Task: estimate the B3LYP result for scheelite-type MoSrO4.
Answer: highest zone-center phonon frequency with LO-TO splitting 920 cm-1

Task: estimate the RPBE result for BaNd2CuO5 (P4/mbm).
Answer: formation energy -2.4 eV/atom

Q: What does HSE06 hybrid DFT give for V2ZnBa2O8 (P2_1/c, monoclinic)?
A: The formation energy is -2.7 eV/atom.

In experiments on FeGe (P213), the saturation moment per atom is 0.5 μB (B20, bulk, field-saturated helimagnet).
Task: estimate the r2SCAN+rVV10 result for cubic FeGe (remark: in its own antiferromagnetic order).
Answer: magnetization M 0.0 μB/atom

In the lab, OsO2 (P42/mnm) shows a = 4.51, c = 3.19 Å (tetragonal).
Task: estimate the HSE06 hybrid DFT result for rutile OsO2.
Answer: cell parameter a 4.502 Å

Measurements on ScGdS3 (Pnma) find a volume of 21.24 Å³/atom (diffraction).
Task: estimate the B3LYP result for ScGdS3 (Pnma, orthorhombic).
Answer: average volume per atom 22 Å^3/atom

Q: What does DFT (PBEsol) give for SnCsI3 (Pnma, orthorhombic) (remark: it relaxed far from the starting structure)?
A: The formation energy is -0.9 eV/atom.

Q: What does PBE0 give for Rb4GeP4Se12 (Pca2_1, orthorhombic) (at the r2SCAN+rVV10 geometry)?
A: The theoretical Eg^dir is 2.94 eV.